Simulation summary

With BEEF-vdW, we obtain for trigonal ordered Ba0.5Ca0.5ZnIn (P-3m1, trigonal) a volume of 29 Å³ per atom. Calculations on LaCoH6 (R-3m) with r2SCAN yield a volume of 8 Å³ per atom. With PBEsol, we obtain for MgSe (P42/mnm) a volume of 27 Å³ per atom. Calculations on orthorhombic ordered Mg0.5Zn0.5S0.5Se0.5 (Pmm2, orthorhombic) with MS0 yield a volume of 23 Å³ per atom. With r2SCAN, we obtain for tetragonal Ca1 Eu2 Ga1 Zn2 (I4mm, tetragonal) a volume of 25 Å³ per atom. With MACE-MPA-0 (machine-learned potential), we obtain for PdNiIn2 (Fm-3m) a volume of 17 Å³ per atom. With r²SCAN-L, we obtain for hexagonal Cu1 La1 Si1 (P-6m2, hexagonal) a volume of 21 Å³ per atom. Experimentally, Cu1 La1 Si1 (P63/mmc) has a volume of 21.41 Å³/atom (diffraction). Calculations on orthorhombic Ga1 In1 Mg1 Sc1 (Pmmm, orthorhombic) with r2SCAN yield a volume of 20 Å³ per atom. Calculations on CaMg2Sb2 (P-3m1) with PET-OMat-S (machine-learned potential) yield a volume of 29 Å³ per atom. Experiment gives it a volume of 28.51 Å³/atom (diffraction). With PBEsol, we obtain for Ni3Sn (I4/mmm) (-3% biaxial strain in the (110) plane) a volume of 12 Å³ per atom. Measurements on unstrained Ni3Sn (Fm-3m) find a volume of 13.37 Å³/atom (diffraction). With AM05, we obtain for hexagonal Au1 Br2 K1 (P63/mmc, hexagonal) a volume of 47 Å³ per atom. Calculations on Mg2Sc2Cu3Zn (P-4m2) with r2SCAN yield a volume of 16 Å³ per atom. With r2SCAN, we obtain for trigonal Ag1 Bi2 Ni1 (P-3m1, trigonal) a volume of 23 Å³ per atom. With r²SCAN+SOC, we obtain for HfMo2TiN2 (Pm) a volume of 13 Å³ per atom. With HISS, we obtain for tetragonal Ag2 Cu1 Mo2 (I4mm, tetragonal) (+2.4% uniaxial strain parallel to [001]) a volume of 15 Å³ per atom. With r2SCAN, we obtain for orthorhombic Co4 Ge4 Zr3 (Immm, orthorhombic) (-2.4% (001) biaxial strain) a volume of 14 Å³ per atom. With r2SCAN, we obtain for cubic Cu7 V1 (Fm-3m, cubic) a volume of 12 Å³ per atom. With r2SCAN, we obtain for rhombohedral As2 In5 N2 P1 (R3m, rhombohedral) (+1.6% (0001) biaxial strain) a volume of 23 Å³ per atom. Calculations on orthorhombic Si1 Ti1 (Cmcm, orthorhombic) with r2SCAN yield a volume of 15 Å³ per atom. Calculations on half-Heusler ZrIrSb with r2SCAN yield a volume of 21 Å³ per atom. With MACE-MPA-0 (machine-learned potential), we obtain for rhombohedral ordered CuAl0.5Ga1.5O4 (R-3m, rhombohedral) a volume of 10 Å³ per atom. Calculations on tetragonal Ag3 Pd1 (I4/mmm, tetragonal) with HSE06 yield a volume of 17 Å³ per atom. With PBEsol, we obtain for alpha-TeO2 (-1.2% uniaxial strain parallel to [100]) a volume of 15 Å³ per atom. In experiments on unstrained TeO2 (P41212), the volume is 14.66 Å³/atom (diffraction). With EAM (force field), we obtain for orthorhombic Mo2 Ni9 Ti1 (Fmmm, orthorhombic) a volume of 12 Å³ per atom. Calculations on CoSnSi (F-43m) with PET-OMAD-S (machine-learned potential) yield a volume of 16 Å³ per atom. Calculations on LiAgGa2S4 (I-4) with MACE-MPA-0 (machine-learned potential) yield a volume of 21 Å³ per atom. Calculations on trigonal C1 Nb1 Si1 Zr1 (P-3m1, trigonal) with r²SCAN+D3(BJ)-ATM yield a volume of 15 Å³ per atom. With HISS, we obtain for Zr5C2N3 (P-6m2) a volume of 13 Å³ per atom. With r²SCAN+rVV10, we obtain for orthorhombic Mn2 Si1 Sn1 Y1 (Cmcm, orthorhombic) (remark: doubtful: the cells may be in different spin or electronic states, so their differences needn't come from the stated change) a volume of 19 Å³ per atom. With WC, we obtain for MgCdSe2 (R3m) a volume of 27 Å³ per atom. With PBEsol, we obtain for trigonal Cr2 F6 Sr1 (P-31m, trigonal) a volume of 15 Å³ per atom. Calculations on cubic Ti2 V1 W1 (Fm-3m, cubic) with r2SCAN yield a volume of 16 Å³ per atom.